First-principles data

According to LDA, D022 TaPd3 [I4/mmm] (+3.6% uniaxial strain along [100]) has a DOS within ~0.2 eV of E_F of 0.369 states/eV per atom, a Fermi velocity averaged over the Fermi surface of 5.280 10⁵ m/s, a strain energy per atom of 10.77 meV per atom and a uniaxial tensile stress (negative in compression) of 6.626 GPa.
According to PBEsol, magnesium gallium selenide [P4̄2m] has a V/N of 25 Å^3/atom.
At the SG4 level, YMoC2 [P63/mmc] shows a V/N of 12 Å^3/atom.
At the r²SCAN level, hcp scandium shows an elastic-constant Debye temperature T_D of 346.5 K. Experiment gives it a Debye temperature of 345.3 K.
At the PET-OMat-S (machine-learned potential) level, Zr₃In₂Al [P4/mmm] shows a bulk modulus K of 94 GPa.
At the MACE-MPA-0+D3(BJ) (machine-learned potential) level, ordered In₀.₄Ga₀.₄Al₀.₂As₀.₄P₀.₆ [Cm] shows a bulk modulus K of 78 GPa.
According to PBEsol, MgAl2O4 [R3m] has a relative energy E_rel (reference: Fd3̄m structure) of 51.95 meV per atom.
At the OFR2 level, ordered Mg₀.₅Hg₀.₂₅Zn₀.₂₅S [R3m] shows a V/N of 22 Å^3/atom.
According to PBEsol, SrNbNiAs₂ [I4̄m2] has a lowest zone-centre optic mode frequency (negative when imaginary) of 80.12 cm^-1.
According to MACE-MPA-0 (machine-learned potential), CoIr₃Pt₈ [C2/m] has a bulk modulus K of 281 GPa.
At the rigid-ion Morse (force field) level, lithium oxide [P4₂/mnm] (started as P42/mnm) shows a relative energy E_rel (reference: Fm3̄m structure) of 111.1 meV per atom.
At the r²SCAN level, HfZrIn [P4/nmm] (-3.6% biaxial strain in the (110) plane) shows a lattice strain perpendicular to the (110) planes of 2.268 %.
According to M06-SX, Mo₂WSe₆ [Cm] (at 0.5 GPa) has a calculated E_g (direct) of 1.828 eV.
According to PBEsol, YScV2O8 [I-4] has a V/N of 11 Å^3/atom.
According to HSE06, ordered LiIn₀.₅Ga₀.₅Te₂ [I4̄] has a D_calc of 4.661 g/cm^3, an average nearest-neighbor distance of 2.686 Å, an a-axis length of 6.416 Å, a lattice parameter c of 12.27 Å and a Li–neighbour distance averaged over the 4 closest atoms of 2.762 Å.
At the SCAN level, scheelite-type rubidium pertechnetate [I4₁/a] shows a calculated E_g (direct) of 3.845 eV.
According to HSE12, tetragonal SiS2 [I-42d] (+2.25% shear strain between [110] and [001]) has a calculated energy band gap of 4.5 eV.
At the PBEsol level, HfPdAgCd [F4̄3m] shows a V/N of 18 Å^3/atom.
At the HSE06 level, LaRu₂Ga₃ [P6/mmm] shows a ΔH_f of -0.5 eV atom⁻¹.
At the PBEsol level, BaPdZnAs2 [I-4m2] shows a DOS within ~0.2 eV of E_F of 0.482 states/eV per atom, a direction-averaged Drude plasma frequency of 3.917 eV, an ω_p (basal plane) of 4.234 eV, an intraband plasma frequency ω_p (E ∥ c) of 3.191 eV, a ρ × λ (directional average) of 16.87 10⁻¹⁶ Ω m² and a basal-plane resistivity scaling figure of merit (ρ_0λ) of 14.74 10⁻¹⁶ Ω m².
At the PBEsol level, ordered Ga₀.₈Al₀.₂As₀.₂Sb₀.₈ [R3m] shows a ΔH_f of -0.1 eV atom⁻¹.
At the LDA level, NiPt2Te6 [R-3] shows a V/N of 23 Å^3/atom.
According to PBEsol, Nb₃Si₅As [C2] (remark: without LO-TO splitting) has an ω_max(Γ) of 398 cm^-1.
At the revTPSS level, LaMg6Al2 [P4/mmm] (remark: doubtful) shows a DOS within ~0.2 eV of E_F of 0.389 states/eV per atom.
According to PET-MAD-S 1.6 (machine-learned potential), GaAl3N3P [Cm] has an elastic-constant Debye temperature T_D of 693.8 K.
According to HSE06, RbK₄AgO₂Te [P4/mmm] has a ΔH_f of -1.0 eV atom⁻¹.
At the PBEsol level, ordered Rb₀.₅Na₀.₅MgP [P4mm] shows an electron effective mass m* of 0.19 m0.
At the optB86b-vdW level, InNiVBr₆ [P312] (remark: not the ground state) shows a magnetic moment per atom of 0.4 μB per atom.
According to PBEsol, cadmium metastannate [R3̄c] (remark: without LO-TO splitting) has an ω_max(Γ) of 694 cm^-1.
According to HSE06+D3(BJ), ordered Hf₀.₅Ti₀.₅Te₃ [Pm] has a V/N of 26 Å^3/atom.
According to r²SCAN, chalcostibite copper antimony disulfide (at 8 GPa) has a lowest zone-centre optic mode frequency (negative when imaginary) of 25.34 cm^-1, a direction-averaged lattice contribution to the thermal conductivity at 300 K of 4.523 W/(m K) and an orientation-averaged phonon thermal conductivity at 300 K for isotopically pure material of 4.545 W/(m K). Experimentally, CuSbS2 (Pnma) at ambient pressure has a thermal conductivity of 1.5 W/(m K) (300 K).
According to PBEsol, ReSn₄ [Fmmm] (on the lattice of MnSn4) has an average nearest-neighbor distance of 2.725 Å and an average Re-site bond length (8 nearest neighbors) of 2.725 Å.